Calculated properties

Within r2SCAN, MoPd4Pt3 (Pmmn) is found to have a nearest neighbours (Mo–Pt) of 2.71 Å, a nearest neighbours (Pd–Pt) of 2.71 Å and a nearest neighbours (Pd–Pd) of 2.77 Å.
Within r²SCAN+rVV10, C14H18 (P21/c) is found to have an electron mass (at 16° from a) of 1.1 m_e, an electron mass (along b) of 2.0 m_e and an electron mass (at 16° from the normal to the ab plane) of 2.3 m_e.
Within r2SCAN, Mg4TaNb3N8 (R-3m) is found to have a states at the Fermi level per eV per atom of its element (Ta 5d) of 0.59, a states at the Fermi level per eV per atom of its element (Nb 4d) of 0.88 and a states at the Fermi level per eV per atom of its element (N 2p) of 0.17.
Within r2SCAN, La3Mg3AuIn2 (P-62m) is found to have a nearest neighbours (Mg–Au) of 2.97 Å, a nearest neighbours (Mg–In) of 3.08 Å and a nearest neighbours (La–Au) of 3.17 Å.
Within r2SCAN, arsenic monosulfide (Pbcn) is found to have a r2SCAN gap without the coupling of 0.77 eV. When AsS (P21/c) is measured, the band gap is 2.4 eV (single crystal, photoconductivity threshold).
Within r2SCAN, Hf2MoO4(PO4)2 (Pbcn) is found to have a quadrupole coupling size (Mo) of 0.797 MHz, a highest NQR line (Mo) of 0.231 MHz, a field gradient Vzz (P) of 0.47 ×10²¹ V/m² and a field gradient's asymmetry (P) of 0.79.
Na2LiAg3Cl6 (C2/m) was studied in HSE06, where its calculated band gap equals 4.08 eV.
HfV2Al4 (I4/mmm) was studied in r2SCAN, where its colour CIELAB (L*) equals 78, its colour CIELAB (a*) equals -4, its colour CIELAB (b*) equals 5 and its colour CIELAB (C*) equals 7.